Calculated properties

* HfPt2Ni in I4/mmm: r2SCAN V/N 15.1 Å3/atom
* Ga2Al2Te5Se in Cm: PET-OMat-S+D3(BJ) (machine-learned potential) V/N 27.5 Å3/atom
* Cu₂I₅Rb₃ in Immm: MACE-MPA-0 (machine-learned potential) V/N 38.7 Å3/atom
* Nb in Fddd: PET-OMAD-S (machine-learned potential) V/N 17.8 Å3/atom [expt.: Nb (Im-3m): volume 18.07 Å³/atom (diffraction)]
* Ca₃STe₂ in P3̄m1: PET-OMAD-S (machine-learned potential) V/N 27.9 Å3/atom
* GaBNAs in P-6m2, -1% biaxial strain in the (0001) plane: HSE06+D3 V/N 16.4 Å3/atom
* ErPdSn in P6̄2m: r2SCAN V/N 21.5 Å3/atom
* CNTiV in R3m: GFN1-xTB (tight binding) V/N 8.7 Å3/atom
* ordered Hg₀.₂₅Zn₀.₇₅S₀.₂₅Se₀.₇₅ in Cm: PET-OMat-S (machine-learned potential) V/N 24.3 Å3/atom
* ordered InP₀.₅As₀.₂₅Sb₀.₂₅ in P4̄m2: GFN1-xTB (tight binding) V/N 28.7 Å3/atom
* ordered GaP₀.₄As₀.₄Sb₀.₂ in I4̄m2: LDA V/N 22.2 Å3/atom
* BaO₇Si₂Zr in C2: r2SCAN V/N 13.5 Å3/atom
* F₃Rh in R3̄c: PBEsol V/N 11.7 Å3/atom [expt.: volume 11.64 Å³/atom (diffraction)]
* HfLaO₆Sr₂ in C2/m: HSEsol V/N 15.2 Å3/atom
* Ba₂BiO₆Os in R3̄, +0.75% uniaxial strain along [1-100]: PBEsol (remark: not the ground state) V/N 15.1 Å3/atom
* AsNbO₆Sn in P312: SOGGA V/N 11.7 Å3/atom